Calculated properties

crystal; symmetry; method; ΔHf [eV/atom]; observed
TeO2; P212121, #19; rev-vdW-DF2; -1.10; TeO2 (P41212): formation enthalpy -322.7 kJ/mol
InTi4N3; P63/mmc; DFT-r2SCAN; -1.59; -
Y2S3; C2/m, #12; DFT-r2SCAN; -2.32; Y2S3 (P21/m): formation enthalpy -1180 kJ/mol (298 K)
HfS3; P21/m; rev-vdW-DF2; -1.29; -